First-principles data

SnGe5 (C2/m), -1% biaxial strain in the (001) plane by PBE => unit-cell edge length a 13.72 Å, b-axis lattice constant 4.143 Å, c lattice constant 11.88 Å, crystallographic density Dx 5.229 g/cm^3, avg. NN distance rNN 2.511 Å, minimum first-shell distance around Sn 2.637 Å
rock-salt YAs (Fm-3m) by AM05 => average volume per atom 23.8 A^3/atom; vs experimental value: volume 24.21 Å³/atom (diffraction)
ReSSe, free-standing 2D crystal, on the lattice of WSSe by PBE => Fermi-level density of states 1.216 states/eV per atom
Bi2Te3, sheet by WC => computed bandgap 0.96 eV
WGe2 (I4/mmm, no. 139) by PBEsol => formation energy -0.03 eV atom⁻¹
4H-SiC (P63mc), -0.8% biaxial strain in the (0001) plane by PBEsol => average volume per atom 10.2 A^3/atom; vs experimental value: unstrained SiC (24-layer polytype, R3m): volume 10.37 Å³/atom (diffraction)
FeCo7 (P-6m2) by MEAM (force field) => average volume per atom 11.2 A^3/atom
PtTi6ZrSi8 (Pm, no. 6) by r2SCAN => computed bandgap 0.00 eV
ordered Hf0.5Ti0.5Se2 (Cmmm, no. 65) by vdW-DF-cx => DOS near EF (about ±0.2 eV) 0.150 states/eV per atom
ordered Ge0.75Si0.25 (P-3m1, no. 164), +1% biaxial strain in the (11-20) plane by GFN1-xTB (tight binding) => average volume per atom 24.1 A^3/atom
ordered Hf0.5Zr0.5SSe, free-standing 2D crystal, +1% biaxial strain in its plane by WC => ionization energy 6.06 eV
Ge3Si7 (Imm2), +1.6% biaxial strain in the (001) plane by PBEsol => computed smallest valence-to-conduction band gap at the same k-point 0.164 eV
Zr3N4 (I-43d, no. 220) by PBE => average volume per atom 16.1 A^3/atom
Sc3In2N5 (I4/mmm) by HSE03 => computed bandgap 1.32 eV
ZnSiO3 ilmenite by PBEsol => elastic modulus C33 307.1 GPa, elastic modulus C44 26.09 GPa
Ni2CoPtSi4 (Pm, no. 6) by PBE => DOS near EF (about ±0.2 eV) 0.283 states/eV per atom
ordered TiPtGe0.5Si0.5 (R3m, no. 160), +1% biaxial strain in the (11-20) plane by PW91 => computed bandgap 0.79 eV
B2 RuSi by PBEsol (remark: doubtful: it includes the strain energy of another functional's geometry) => formation energy -0.70 eV atom⁻¹; vs experimental value: RuSi (phase not stated): formation enthalpy -84.098 kJ/mol
AlPtFeMn (F-43m, no. 216) by SCAN => DOS near EF (about ±0.2 eV) 0.561 states/eV per atom, Fermi-surface average of vF 1.760 10⁵ m/s, spin polarisation in the vicinity of the Fermi level 87.67 %, largest local magnetic moment (spin contribution) 3.168 μB
Ti2Sc3N3O4 (I-4m2, no. 119) by LAK (remark: doubtful: it includes the strain energy of another functional's geometry) => formation energy -2.40 eV atom⁻¹
ordered Ga0.2Al0.8As0.8Sb0.2 (R3m, no. 160) by MACE-MPA-0 (machine-learned potential) => formation energy -0.40 eV atom⁻¹
cubic perovskite TiBaO3, -3.6% uniaxial strain along [111] by GW (G0W0@PBE) => computed smallest valence-to-conduction band gap at the same k-point 2.917 eV; vs experimental value: unstrained TiBaO3 (Pm-3m): band gap 3.41 eV (thermal gap from high-temperature equilibrium conductivity (above 600 C), conductivity minimum vs PO2)
ZrSnS4, sheet, +1% biaxial strain in its plane by MACE-MPA-0 (machine-learned potential) => E_strain 2.121 meV per atom, mean normal membrane stress (tension positive) 0.821 N/m
full-Heusler SnCo2Ta by PBEsol => average volume per atom 14.0 A^3/atom
Ru6Ir (P-3m1) by LDA => DOS near EF (about ±0.4 eV) 0.820 states/eV per atom
Ga2Ru (P4/mmm) by PBEsol => crystallographic density Dx 8.027 g/cm^3, avg. NN distance rNN 2.529 Å, unit-cell edge length a 4.182 Å, c lattice constant 2.845 Å, Ru-site bond length averaged over the 8 nearest neighbours 2.529 Å
MoSeTe (P-3m1) by GW (G0W0@PBE) => computed smallest valence-to-conduction band gap at the same k-point 1.534 eV
ordered In0.25Ga0.25Al0.5N (P-42m, no. 111) by PBE => computed bandgap 1.85 eV
SiGe (Cc), -3% biaxial strain in the (010) plane, other dimensions held by PBEsol => mean in-plane normal stress in the tension-positive convention -6.895 GPa
ordered Sn0.5Ge0.5S0.25Se0.75 (Pm, no. 6) by GW (G0W0@PBEsol) => computed smallest valence-to-conduction band gap at the same k-point 1.098 eV
WTe2, free-standing 2D crystal by HSE06@PBE => computed bandgap 1.47 eV
ordered Sn0.75Ge0.25Te0.75Se0.25 (R3m, no. 160), -1% biaxial strain in the (0001) plane by r2SCAN => E_strain 0.893 meV per atom, mean in-plane normal stress in the tension-positive convention -0.443 GPa